Simulation summary

As measured, GdPt (Pnma) has a volume of 22.25 Å³/atom (diffraction). With RPBE, we obtain for GdPt (space group Pnma) a cell volume per atom of 23.6 A^3/atom.

When FeCl2 (R-3m) is measured, the formation enthalpy is -341 kJ/mol (powder, 298.15 K, solution calorimetry in aqueous KBr and Br2). With r2SCAN+D3, we obtain for CdCl2-type FeCl2 (remark: D3 may have made this false) a ΔEf of -1.16 eV atom⁻¹.

As measured, Ag2In2GeSe6 (Cc) has a band gap of 1.62 eV (100 K, optical absorption edge). With HSE06+D3, we obtain for Ag2In2GeSe6 (space group Cc) a computed smallest direct gap of 1.36 eV.

Experimentally, MnB2 (P6/mmm) has a Debye temperature of 632 K (calorimetric, low-temperature specific heat). Calculations on AlB2-type MnB2 (space group P6/mmm) with PBE yield a longitudinal sound velocity of 9.11 km/s, a shear-wave speed of 5.50 km/s and a TD of 908 K.

When LiCl (Fm-3m) is measured, a = 5.155 Å (rock-salt, 298 K, salt in PDMS foam, dry N2, after cooling from 80 C, in situ XRD). Calculations on B1 LiCl with RPBE yield a unit-cell parameter a of 5.259 angstrom.

Experiment gives Pr2Te4O11 (C2/c) a volume of 15.30 Å³/atom (diffraction). Calculations on Pr2Te4O11 (space group C2/c) with PBE0 yield a cell volume per atom of 15.9 A^3/atom.

Calculations on La2Zr2O7 (space group Fd-3m) with PBE+D3 yield a computed bandgap of 3.99 eV.

With revPBE, we obtain for Eu2W3O12 (space group C2/c) a unit-cell parameter a of 7.912 angstrom, a cell length b of 11.876 angstrom, a cell parameter along the c axis of 11.772 angstrom and an interaxial angle β of 110.15 deg.

As measured, Tl6SI4 (P4/mnc) has a band gap of 2.04 eV. Calculations on Tl6SI4 (space group P4/mnc) with HSE06, corrected for spin-orbit coupling yield a computed bandgap of 2.10 eV.

Experimentally, SrCO3 (Pnma) has a = 6.02, b = 5.093, c = 8.376 Å (diffraction, on the paper's own axes). Calculations on strontianite (SrCO3) (space group Pnma) with HSE06 yield a unit-cell parameter a of 6.088 angstrom, a cell length b of 5.113 angstrom and a cell parameter along the c axis of 8.424 angstrom.

In the lab, Nd2Te3 (phase not stated) shows a formation enthalpy of -190 kcal/mol (298 K). Calculations on Nd2Te3 (space group Pnma) with r2SCAN+D4 yield a ΔEf of -1.75 eV atom⁻¹.

With r2SCAN+rVV10, corrected for spin-orbit coupling, we obtain for Pt2B (space group P63/mmc) a ΔEf of -0.16 eV atom⁻¹.

When LaH2 (Fm-3m) is measured, the volume is 15.00 Å³/atom (diffraction). Calculations on fluorite-type LaH2 with r2SCAN yield a cell volume per atom of 15.2 A^3/atom.

When NaF (Fm-3m) is measured, the C44 is 28 GPa (300 K). With revTPSS, we obtain for villiaumite (NaF) a second-order elastic constant C33 of 92.6 GPa, a second-order elastic constant C44 of 28.1 GPa and a second-order elastic constant C66 of 28.1 GPa.

With PBEsol, we obtain for Ta4AlC3 MAX phase a second-order elastic constant C33 of 436 GPa, a second-order elastic constant C44 of 152 GPa and a second-order elastic constant C66 of 170 GPa.

In the lab, LaScO3 (Pnma) shows a = 5.791, b = 8.095, c = 5.68 Å (diffraction, on the paper's own axes). Calculations on orthorhombic perovskite LaScO3 with HSE06+D3 yield a unit-cell parameter a of 5.732 angstrom, a cell length b of 8.006 angstrom and a cell parameter along the c axis of 5.618 angstrom.

Experiment gives CdIn2S4 (Fd-3m) a volume of 22.48 Å³/atom (diffraction). With r2SCAN, we obtain for spinel CdIn2S4 a cell volume per atom of 23.2 A^3/atom.

With PBEsol, we obtain for Ta2AlC MAX phase a second-order elastic constant C33 of 342 GPa, a second-order elastic constant C44 of 160 GPa and a second-order elastic constant C66 of 119 GPa.

Experimentally, BiSI (Pnma) has a = 8.46, b = 4.14, c = 10.15 Å (diffraction, on the paper's own axes). Calculations on demicheleite-(I) (BiSI) with RPBE (remark: it relaxed far from the starting structure) yield a unit-cell parameter a of 11.312 angstrom, a cell length b of 4.337 angstrom and a cell parameter along the c axis of 12.203 angstrom.

Calculations on cubic SrTiO3 with r2SCAN0 (remark: the highest of several) yield a longitudinal optical phonon frequency at the Γ point of 807 cm-1.

Calculations on full-Heusler Mn2VAl with rVV10 yield a cell volume per atom of 12.3 A^3/atom.

Experimentally, Ti4O7 (phase not stated) has an optical gap of 0.25 eV (low-temperature phase, approximate, optical absorption onset). Calculations on Ti4O7 (space group P-1) with HSE06+D3 yield a computed bandgap of 1.36 eV.

In experiments on Li2In2GeS6 (Cc), the volume is 22.29 Å³/atom (296 K, diffraction). With PBE+D3, we obtain for Li2In2GeS6 (space group Cc) a cell volume per atom of 22.0 A^3/atom.

With vdW-DF2, we obtain for ZrSnS3 (space group Pnma) a ΔEf of -1.28 eV atom⁻¹.

As measured, VMoO5 (P4/n) has a volume of 13.30 Å³/atom (diffraction). Calculations on VMoO5 (space group P4/n) with r2SCAN yield a cell volume per atom of 13.4 A^3/atom.

Calculations on Na7Co2O6 (space group C2/c) with optB88-vdW yield a ΔEf of -1.46 eV atom⁻¹.

Experiment gives Cr (Im-3m) a = 2.87 Å (bcc, 298 K). Calculations on bcc Cr with r2SCAN+D4 yield a unit-cell parameter a of 2.948 angstrom.

With B3LYP, we obtain for zircon-type TmPO4 (remark: 4f levels left out) a computed smallest direct gap of 8.27 eV.

With SCAN, we obtain for SrMg3SiN4 (space group I41/a) a ΔEf of -1.21 eV atom⁻¹.

With r2SCAN+D4, we obtain for monoclinic Ga2O3 a second-order elastic constant C33 of 360 GPa, a second-order elastic constant C44 of 57.1 GPa and a second-order elastic constant C66 of 99.6 GPa.

Calculations on cristobalite-type BPO4 (space group I-4) with MS2 yield a computed bandgap of 8.06 eV.

Calculations on Li2GeO3 (space group Cmc21) with vdW-DF-cx yield a bulk modulus B of 71 GPa.